| Formula | Space group | System | measured | Functional | Remark | Result |
|---|---|---|---|---|---|---|
| monoclinic Na5AuBr3Cl | Cm | - | - | SOGGA | - | formation energy per atom -1.29 eV atom⁻¹ |
| tetragonal Co2NiGa3 | P4/mmm | (110) surface plane, film thickness 7.9 Å | - | PBEsol | - | density of electronic states g(E) within roughly 0.2 eV on either side of the Fermi level 0.691 states/eV per atom; spin polarisation near the Fermi level -10.87 %; largest local spin magnetic moment μ_spin 0.595 μB |
| SrAuBi2 | - | (100) film, about 7 Å thick (on the ordered crystal's own axes), with Eu for the outermost Sr | - | BEEF-vdW | doubtful | density of electronic states g(E) within roughly 0.2 eV on either side of the Fermi level 0.692 states/eV per atom |
| orthorhombic FeSi2 | Cmce | substitutional Rh impurity at the Fe site (site 2 of 2), site fraction 1/8 | undoped FeSi2 (β, Cmce): band gap = 0.85 eV (direct) | BLYP | - | computed widest band gap in the vicinity of the Fermi level 0.256 eV; computed gap between the highest occupied and lowest unoccupied levels 0.000 eV |
| rhombohedral BaIrRhCu | R3m | (11-20) surface plane, film thickness 8.7 Å | - | BEEF-vdW | - | magnetic moment 0.00 μB per atom |
| orthorhombic NbV2C | Cmcm | substitutional W impurity at the vanadium site, site fraction 1/12 | - | HSE06 | - | density of electronic states g(E) within roughly 0.4 eV on either side of the Fermi level 0.300 states/eV per atom |
| orthorhombic AgCuAu2Sn2 | Immm | (100) surface plane, film thickness 6.0 Å | - | WC | doubtful: it includes the strain energy of another functional's geometry | γ_surf 1.02 J m-2 |
| tetragonal ordered W0.5Mo0.5Si | P4mm | (110) surface plane, film thickness 13.4 Å | - | r2SCAN+SOC | - | γ_surf 2.33 J m-2 |
| hexagonal Y2ScGa6 | P6/mmm | (10-10) surface plane, film thickness 19.0 Å | - | mBEEF | doubtful: it includes the strain energy of another functional's geometry | γ_surf 1.12 J m-2 |
| orthorhombic SrGa2Te4 | Cccm | - | SrGa2Te4 (I4/mcm): band gap = 0.93 eV (powder, 295 K, diffuse reflectance) | HSE06@PBE | - | computed widest band gap in the vicinity of the Fermi level 1.078 eV; computed gap between the highest occupied and lowest unoccupied levels 1.078 eV |
| CaAl2Si2-type BaMg2As2 | - | (11-20) surface plane, film thickness 13.4 Å | - | TASK | - | E_vac − E_VBM 4.05 eV |
| tetragonal In4SbSe3 | I4/mmm | - | - | PBEsol | - | formation energy per atom -0.36 eV atom⁻¹ |
| La6In2N | Fm-3m | (111) surface, 11.6 Å film | - | PBEsol | - | WF 3.05 eV |
| monoclinic Fe6Co2PdPtNi2 | Cm | - | - | AM05 | - | density of electronic states g(E) within roughly 0.4 eV on either side of the Fermi level 1.081 states/eV per atom; spin polarisation near the Fermi level -28.12 %; largest local spin magnetic moment μ_spin 2.673 μB |
| monoclinic Nb5Rh | P2/m | - | - | PBEsol | - | bulk modulus B_0 203 GPa |
| ErS | Fm-3m | La substituting for Er, 1 in 16 | - | PBEsol | not the ground state | a-axis length 5.497 Å; average distance from the dopant site to its 6 nearest neighbors 2.831 Å; atomic volume change ΔΩ/Ω_0 1.789 % |